Calculated properties

L12 Ir3Nb, +1% axial strain in the [111] direction by DFT (r2SCAN) => unit-cell edge length a 3.908 Å, D_calc 18.64 g/cm³, mean nearest-neighbor separation 2.752 Å, d_min(Nb–first shell) 2.752 Å, distance from niobium to the furthest atom in its first coordination sphere 2.774 Å, average lateral strain -0.181 % [experimental value: unstrained Ir3Nb (L12, Pm-3m): density 18.8 g/cm³; unstrained Ir3Nb (Pm-3m): a = 3.893 Å (diffraction)]